Calculated properties

[DFT-HSE06] CdTiSeO6 (space group P312): lattice constant a = 4.979 Å, lattice constant c = 4.833 Å, density = 5.366 g/cm³, mean distance to the nearest neighbour = 1.865 Å
[DFT-HSE06] zircon lutetium orthovanadate: lattice constant a = 7.036 Å, lattice constant c = 6.210 Å, density = 6.264 g/cm³, mean distance to the nearest neighbour = 1.789 Å, shortest distance from Lu to its first shell of neighbours = 2.264 Å, longest distance from Lu to its first shell of neighbours = 2.407 Å; vs expt.: a = 7.023, c = 6.231 Å (powder XRD at ambient conditions), density = 6.23 g/cm³ (zircon type)
[DFT-r2SCAN] hexagonal Al3Ag2Sr (space group P6/mmm, no. 191): lattice constant a = 5.628 Å, lattice constant c = 4.414 Å, density = 5.271 g/cm³, mean distance to the nearest neighbour = 2.825 Å
[DFT-r2SCAN] tetragonal ordered Ga0.2Al0.8P (space group I-4, no. 82), under biaxial strain of +1.6% in the (001) plane: lattice constant a = 8.785 Å, lattice constant c = 5.383 Å, density = 2.658 g/cm³, mean distance to the nearest neighbour = 2.380 Å, shortest distance from Ga to its first shell of neighbours = 2.382 Å, longest distance from Ga to its first shell of neighbours = 2.382 Å